{"compound": "ilmenite cadmium metastannate", "method": "r2SCAN meta-GGA", "r2SCAN-BTE κl ∥ a at 300 K [W/m-K]": 9.16, "κ_lat,b (300 K, BTE, r2SCAN) [W/m-K]": 9.16, "phonon thermal conductivity along the c axis at 300 K from r2SCAN Boltzmann transport calculations [W/m-K]": 6.22, "Λ50 at 300 K (phonon BTE, r2SCAN) [nm]": 76.3, "isotope-pure κph at T = 300 K, averaged over directions (BTE, r2SCAN) [W/m-K]": 8.30, "r2SCAN four-phonon scattering fraction for heat-carrying modes at 300 K [%]": 9.9}
{"compound": "NaMgBO3", "space_group": "C2/c", "method": "strained cells' levels (r2SCAN, without spin-orbit coupling)", "deformation potential constant for holes [eV]": 1.3}
{"compound": "ZnGeAsP(010) surface", "space_group": "I212121", "method": "r2SCAN meta-GGA", "surface energy σ [J/m2]": 0.88}
{"compound": "K2TeO4", "space_group": "P21/c", "method": "r2SCAN+rVV10, for its lowest face", "specific surface energy [J/m2]": 0.46, "ionization potential of the surface [eV]": 4.03}
{"compound": "Y4ZrRh5", "space_group": "P4/mmm", "method": "linear response in r2SCAN", "electron-phonon interaction constant λ": 0.20}
{"compound": "CdP4", "space_group": "P21/c", "method": "r2SCAN+rVV10", "average volume per atom [Å3/atom]": 20.4, "measured": "volume = 20.67 Å³/atom (diffraction)"}
{"compound": "Cd3BeSe4", "space_group": "I-42m", "method": "HSE06 hybrid DFT", "theoretical VBM–CBM gap [eV]": 2.02}
{"compound": "rhombohedral tetraaluminium tricarbide", "space_group": "R-3m", "method": "Meep, on r2SCAN with the gap of HSE06", "wire-grid polarizer extinction ratio at 248 nm [dB]": 19.2, "248 nm transmittance as a wire-grid polarizer [%]": 17}